First-principles data

[MS2] CrGa4 (#229): volume = 17.0 Å³/atom
[CHGNet 0.3.0 (machine-learned potential)] WC-type molybdenum monophosphide: volume = 14.6 Å³/atom [experiment: volume 14.35 Å³/atom (diffraction)]
[r2SCAN] Pb6C5Ge (#156) (remark: doubtful: the average over energy may be far from the value at the Fermi level itself, and can even change the other way): density of states within about 0.4 eV of the Fermi level = 0.173 states/eV per atom
[PBE] Te (Pm-3m), +1.5% shear strain between [110] and [001] (remark: doubtful: the differences between the cells may be largely numerical noise or rounding): density of states within about 0.2 eV of the Fermi level = 0.594 states/eV per atom
[PBE] Mn6SnBi (P-6m2), -2% biaxial strain in the (11-20) plane: lattice constant a = 5.478 Å, lattice constant c = 4.246 Å, density = 9.710 g/cm³, mean distance to the nearest neighbour = 2.513 Å, shortest distance from Sn to its first shell of neighbours = 2.745 Å, longest distance from Sn to its first shell of neighbours = 2.821 Å
[PET-MAD-S 1.6 (machine-learned potential)] HfVMoSi6 (#3) (remark: without LO-TO splitting): highest zone-center phonon = 423 cm-1
[r2SCAN] PtAuIn2Ge2 (#166): density of states within about 0.2 eV of the Fermi level = 0.376 states/eV per atom
[GFN1-xTB (tight binding)] alpha-titanium (#194), (0001)-plane biaxial strain: +2.4%, cell clamped out of plane: lowest optical phonon at the zone centre (negative if imaginary) = 150.0 cm⁻¹
[PBE+D3(BJ)] Bi2Sb2As3Br3 (#8), ε = -3.6% along [010], all other strain components zero: mean distance to the nearest neighbour = 2.741 Å, shortest distance from Bi to its first shell of neighbours = 2.766 Å, longest distance from Bi to its first shell of neighbours = 3.009 Å
[PBE+D3(BJ)] bismuth(III) iodide (#147), +3.6% isotropic strain within the (0001) plane: strain normal to the (0001) plane = -1.347 %
[MACE-MPA-0 (machine-learned potential)] Cu2Mn2AsSb (#99), +2.4% uniaxial deformation along [001] (remark: not the ground state): energy relative to the unstrained cell = 2.084 meV/atom, uniaxial stress, positive in tension = 1.690 GPa
[SCAN] Pt2Ag2AlAs (#99): density of states within about 0.2 eV of the Fermi level = 0.527 states/eV per atom
[PET-OMat-S+D3(BJ) (machine-learned potential)] pyrargyrite (silver orthothioantimonite), -1.2% isotropic strain within the (0001) plane: volume = 21.2 Å³/atom [experiment: unstrained Ag3SbS3 (R3c): volume 21.94 Å³/atom (diffraction)]
[PBE] CoAg2Al (#156), AFM stacking of FM (10-10) layers: magnetic moment = 0.00 μB/atom
[MACE-MPA-0+D3(BJ) (machine-learned potential)] hexagonal zinc telluride (#186): elastic constant C44 = 16.18 GPa, Poisson's ratio (Hill average) = 0.332, longitudinal speed of sound in a polycrystal = 3.734 km/s, transverse speed of sound in a polycrystal = 1.872 km/s, elastic Debye temperature = 204.2 K [experiment: ZnTe (F-43m): Poisson's ratio 0.3 (isotropic average of measured elastic constants), longitudinal speed of sound 3.8 km/s (298 K), Debye temperature 225 K (from low-temperature elastic constants, on a single crystal)]
[PBE] trilithium arsenide (#191): hole mass (harmonic mean over directions) = 0.583 m_e
[LDA] SnSiTe, sheet: work function = 5.09 eV
[GW (G₀W₀@PBE)] SnSi5 (P3m1) (remark: doubtful: the step to a band edge, which was taken from another method's bands, may not hold here): calculated band gap = 0.54 eV
[r2SCAN] Sn2SSe (#166): volume = 25.9 Å³/atom
[r2SCAN] rhombohedral boron subnitride B13N2, at 8 GPa: volume = 6.9 Å³/atom [experiment: B13N2 (R-3m) at ambient pressure: volume 7.00 Å³/atom (297 K, diffraction)]
[PET-OMat-S (machine-learned potential)] SnSSe (#8): formation energy = -0.36 eV/atom
[LDA] WS2, sheet, +3% uniaxial strain along a shortest lattice vector: electron affinity = 4.28 eV
[PBE+D3(BJ)] TaVW2S8 (#25), lattice fixed to that of TaNbW2S8: mean distance to the nearest neighbour = 2.405 Å, mean distance from the V site to its 6 nearest neighbours = 2.380 Å
[HSEsol] silver chromium disulfide (#160), AFM stacking of FM (10-11) layers: largest spin moment on one atom = 2.928 μB [experiment: AgCrS2 (R3m): ordered moment 2.66 μB (for Cr, 1.5 K, neutron powder diffraction)]
[PBEsol] GeNi2O4 (#121), lattice fixed to that of GeCu2O4 (remark: doubtful): density of states within about 0.2 eV of the Fermi level = 0.648 states/eV per atom, spin polarisation near the Fermi level = -16.77 %
[PBEsol] perovskite CaNiH3: volume = 8.4 Å³/atom [experiment: volume 8.96 Å³/atom (diffraction)]
[PBE] Ti8Al4CN3 (#10), +2% isotropic strain within the (001) plane (remark: doubtful: the average over energy may be far from the value at the Fermi level itself, and can even change the other way): density of states within about 0.4 eV of the Fermi level = 0.455 states/eV per atom
[LDA] ScLuAl2O6 (#164): calculated smallest direct gap = 4.421 eV
[PBE] MgCu3S4 (P4mm), at 4 GPa: volume = 17.3 Å³/atom
[PBEsol] InAlO3 (R32), +0.75% uniaxial strain along [0001] (remark: without LO-TO splitting): highest zone-center phonon = 666 cm-1
[PBE+U] Bi2FeNiO6 (#146): lattice constant a = 5.577 Å, lattice constant c = 14.25 Å
[r2SCAN] AlGa3Sb3As (Cm): volume = 27.4 Å³/atom